Computed values

Cu2MoSe4 in P-42c was studied in a Pourbaix diagram (r2SCAN+rVV10, with tabulated energies of ions and oxides), where its highest atomic fraction in aqueous or gaseous species (excluding O and H atoms) at pH 1 over the potential range −0.7 to 0.7 V equals 100 %, its volume ratio of oxygen-containing solid products to the parent phase at its least stable potential between −0.7 and 0.7 V at pH 1 equals 0.0 and its maximum Pourbaix decomposition energy at pH 1 from −0.7 to 0.7 V equals 0.54 eV/atom.

Within a Pourbaix diagram (r2SCAN+rVV10, with tabulated energies of ions and oxides), defect chalcopyrite MgGa2Se4 is found to have a highest atomic fraction in aqueous or gaseous species (excluding O and H atoms) at pH 1 over the potential range −0.7 to 0.7 V of 100 %, a volume ratio of oxygen-containing solid products to the parent phase at its least stable potential between −0.7 and 0.7 V at pH 1 of 0.0 and a maximum Pourbaix decomposition energy at pH 1 from −0.7 to 0.7 V of 1.20 eV/atom.